Task: estimate the r2SCAN meta-GGA result for Zr5NiZn4 in P4/mmm (-0.8% biaxial strain in the (001) plane).
Answer: volume 17.8 Å³ per atom

Q: What does SevenNet-0 (machine-learned potential) give for intermetallic TaMo₈ in I4/mmm (biaxial ε∥ = +1%, (100) plane)?
A: The volume is 16.3 Å³ per atom.

Q: What does rVV10 give for C₂₀H₁₀N₂ in P1̄ (under an applied pressure of 4 GPa) (remark: doubtful: the cell isn't fully relaxed)?
A: The volume is 8.5 Å³ per atom.
As measured, C20H10N2 (P-1) at ambient pressure has a volume of 10.24 Å³/atom (100 K, diffraction).

Q: What does DFT (PBEsol) give for intermetallic Mg₄CuGa in I422 (under an applied pressure of 2 GPa)?
A: The calculated band gap is 0.00 eV.